First-principles data

When rhombohedral Tl3SO3F3 (R3) is calculated with DFT (r2SCAN), the electron effective mass m* is 2.40 m_0.

We ran DFT (r2SCAN) on rhombohedral Zr3NO (R-3) and found that its lattice constant a is 5.642 Å, its c-axis length is 15.71 Å, its theoretical density is 6.987 g/cm³, its mean NN distance is 2.252 Å, its shortest N–X distance (X in the first shell) is 2.244 Å and its distance from N to its farthest first-shell neighbor is 2.287 Å.

When orthorhombic Ga5Al3AsSb7 (Pmm2) is calculated with DFT (r2SCAN), the calculated direct band gap is 0.690 eV.

We ran DFT (r2SCAN) on Mg2Pb5Se2Te5 (R3m) and found that its theoretical density is 5.612 g/cm³, its mean NN distance is 2.895 Å, its lattice constant a is 4.457 Å, its c-axis length is 97.01 Å and its mean bond length between the Pb site and its 4 nearest neighbours is 3.136 Å.

We ran r²SCAN+D3(BJ) on monoclinic LiH2I (P21/m) (biaxial ε∥ = +1.5%, (001) plane) and found that its volume per atom is 19 A^3/atom.

We ran MACE-MPA-0 (machine-learned potential) on hexagonal lanthanum cerium copper germanide (LaCeCu2Ge2) (P-6m2) and found that its elastic stiffness c44 is 37.03 GPa, its Poisson's ratio (Voigt–Reuss–Hill average) is 0.271, its polycrystalline longitudinal sound velocity is 4.052 km/s, its isotropic aggregate VS is 2.272 km/s and its θD from elastic constants is 270.9 K.

When Fe2CoPt3 (Cmmm) is calculated with DFT-PBEsol, the volume per atom is 13 A^3/atom.

We ran DFT (LDA) on Ba2SBr2 (R-3m) (remark: doubtful: it includes the strain energy of another functional's geometry) and found that its E_form is -2.3 eV atom⁻¹.

When BaZrN2 (I-42d) is calculated with DFT (r2SCAN), the electron effective mass m* is 0.88 m_0.

We ran DFT-PBEsol on CdZnSSe (R3m) (+2.25% shear strain between [1-100] and [0001]) and found that its calculated direct band gap is 0.704 eV. As measured, Cd0.5Zn0.5S0.5Se0.5 (wurtzite, P63mc) has a band gap of 2.45 eV (film, 300 K, optical transmission).

When TiNbGe2Si2 (C2) (-1.6% uniaxial strain along [010]) is calculated with DFT (r2SCAN), the N(E) within ~0.2 eV of EF is 0.263 states/eV per atom, the E(ε) − E(0) is 3.482 meV atom⁻¹ and the uniaxial stress σ (positive in tension) is -4.489 GPa.

We ran hybrid DFT (HSE06) on beta-Ga2Se3 (Cc) (-1% uniaxial strain along [001]) and found that its calculated energy band gap is 2.1 eV. As measured, unstrained Ga2Se3 (β, Cc) has a band gap of 1.96 eV (300 K, indirect, electroabsorption).